First-principles data

O10 Tl1 V4 (P-1, #2)
functional: r2SCAN+U
volume: 13.6 Å³ per atom
experiment: O10 Tl1 V4 (C2/m): volume = 13.49 Å³/atom (diffraction)

1L BiOCl contacted by NbN(100)
functional: r2SCAN+rVV10 with HSE06 band edges
remark: this method failed a lab check: a barrier's change between two contacts, against spectra
electron barrier: -0.735 eV

Ba1 Ir1 Sr3 (Cmcm, #63), 193Ir Mössbauer spectrum
functional: r2SCAN+rVV10
quadrupole splitting (Ir): 1.83 mm/s
field gradient Vzz (Ir): 10.4 ×10²¹ V/m²
field gradient's asymmetry (Ir): 0.95

Ag1 Sc1 Se2 (P212121, #19)
functional: r²SCAN
rms displacement at 298 K (Se, a): 0.097 Å
rms displacement at 298 K (Se, b): 0.106 Å
rms displacement at 298 K (Se, c): 0.103 Å

C6H8MnN2O4S (Cmcm, #63)
functional: r2SCAN with spin–orbit coupling
magnetic anisotropy constant: 0.040 MJ/m³

K4Ce3InS8 (R-3m)
functional: r2SCAN+rVV10
mean Bader charge (K): 0.80 e
mean Bader charge (Ce): 1.89 e
mean Bader charge (In): 1.40 e
mean Bader charge (S): -1.29 e

a-Ca0.7Sc0.3O1.15–4H-SiC interface
functional: r²SCAN
remark: a learned potential made the glass
insulator density: 3.131 g/cm³
insulator's optical permittivity: 3.486

Pt2 Sn5 (R-3m, #166)
functional: r²SCAN
field gradient Vzz (Pt): 7.78 ×10²¹ V/m²
field gradient's asymmetry (Pt): 0.00

Au2 Cu5 Rh1 (I4/mmm, #139)
functional: r²SCAN
field gradient Vzz (Au): 7.73 ×10²¹ V/m²
field gradient's asymmetry (Au): 0.00
quadrupole coupling size (Au): 102 MHz
highest NQR line (Au): 51.1 MHz

Y2FeAu (P4/mmm)
functional: r²SCAN
field gradient Vzz (Au): -18.4 ×10²¹ V/m²
field gradient's asymmetry (Au): 0.00
quadrupole coupling size (Au): 243 MHz

Br2 Eu1 H6 N2 (C2/m, #12)
functional: r2SCAN with spin–orbit coupling
magnetic anisotropy constant: 0.31 MJ/m³
magnetic anisotropy energy: 0.35 meV per magnetic atom

Ga4 Ir1 Ni1 Sc2 (Amm2, #38), 193Ir Mössbauer spectrum
functional: r²SCAN
quadrupole splitting (Ir): 1.43 mm/s
field gradient Vzz (Ir): 9.22 ×10²¹ V/m²
field gradient's asymmetry (Ir): 0.19